Simulation summary

| Formula | Symmetry | System | measured | Theory | Remark | Result |
|---|---|---|---|---|---|---|
| Sn2PbBaO6 | P4/mmm | [100] axis strained uniaxially by -0.5% | - | SevenNet-l3i5 (machine-learned potential) | - | energy relative to the unstrained cell 0.243 meV/atom; uniaxial stress, positive in tension -1.097 GPa |
| PdLi2H4 | I4/mmm | - | - | MACE-MPA-0+D3(BJ) (machine-learned potential) | - | elastic constant C44 9.69 GPa; Poisson's ratio (Hill average) 0.302 |
| beta-MoGe2 | I4/mmm | +1% biaxial strain in the (001) plane, other dimensions held | - | PET-OMat-S (machine-learned potential) | without LO-TO splitting | top optical phonon 240 cm-1 |
| Al9NbTa2 | Fmmm | - | - | PET-OMat-S (machine-learned potential) | - | bulk modulus 128 GPa |
| Ru | Fm-3m | - | Ru (hcp, P63/mmc): Poisson's ratio 0.25 (298 K, annealed), longitudinal speed of sound 6530 m/s (293 K), transverse speed of sound 3740 m/s; Ru (hexagonal, P63/mmc): Debye temperature 600 K | DFT-PBE | - | elastic constant C44 239.6 GPa; Poisson's ratio (Hill average) 0.249; longitudinal speed of sound in a polycrystal 6.716 km/s; transverse speed of sound in a polycrystal 3.882 km/s; elastic Debye temperature 534.8 K |
| Zn4CdMgO6 | R3 | - | - | PW91 | doubtful: it includes the strain energy of another functional's geometry | energy of formation -1.57 eV/atom |
| NiPtCoRu | Pmmm | - | - | DFT-PBEsol | not the ground state | net moment 0.60 μB/atom |
| TaNb3S8 | P2/m | +1.5% biaxial strain in the (001) plane | - | RPBE | - | density of states within about 0.4 eV of the Fermi level 0.567 states/eV per atom |
| Al3Ga4As7 | R3m | - | - | DFT (LDA) | doubtful: it includes the strain energy of another functional's geometry | energy of formation -0.40 eV/atom |
| Mn2PdZn | P4/mmm | +0.5% biaxial strain in the (001) plane | - | DFT-PBE | - | strain normal to the (001) plane -0.858 % |
| C15 CaAl2 | Fd-3m | - | formation enthalpy -100 kJ/mol | DFT-PBE | - | energy of formation -0.33 eV/atom |
| CrVS4 | Imma | at 2 GPa | - | DFT-HSE06 | - | largest spin moment on one atom 2.658 μB |
| β-quartz SiO2 | - | - | - | MACE-MPA-0 (machine-learned potential) | - | energy relative to the P21 structure 11.43 meV/atom |
| wurtzite GaP | P63mc | +2.4% uniaxial strain along [11-20] | GaP (P63mc): band gap 2.19 eV (nanostructure, film, 10 K, photoluminescence excitation) | rVV10 | - | calculated smallest direct gap 0.958 eV |
| ordered Ge0.125Si0.875 | Cm | - | - | DFT-PBEsol | - | hole mass (harmonic mean over directions) 0.202 m_e |
| NbTaLi2O6 | R3 | +1.5% (11-20) biaxial strain, out-of-plane dimension fixed | - | CHGNet 0.3.0 (machine-learned potential) | - | energy relative to the unstrained cell 3.535 meV/atom; mean in-plane stress, positive in tension 3.253 GPa |